Calculated properties

indium selenobromide (space group P2₁/m)
functional: rev-vdW-DF2
calculated energy gap: 0.98 eV

uranium trisilicide (space group Pm-3m), +0.5% biaxial strain in the (001) plane
functional: HSE06 hybrid DFT
calculated energy gap: 0.00 eV
measured: unstrained USi3 (Pm-3m): band gap 0 eV (a metal, no gap)

CuFeBi (space group P4/nmm)
functional: HSE06 hybrid DFT
calculated energy gap: 0.00 eV

In3Ga3P2As4 (space group P3m1)
functional: HSE06 hybrid DFT
calculated energy gap: 0.84 eV

Cs₂SeS₂ (space group Cmc2₁), -1% uniaxial strain along [001]
functional: DFT (PBEsol)
calculated energy gap: 1.07 eV

LaHfP₂ (space group R-3m)
functional: HSE06 hybrid DFT
calculated energy gap: 0.00 eV

Sc₂S₂Te (space group Immm)
functional: HSE06 hybrid DFT
calculated energy gap: 1.59 eV

BaFeSbO₆ (space group P312), on the lattice of BaRuSbO6
functional: AM05
calculated energy gap: 0.49 eV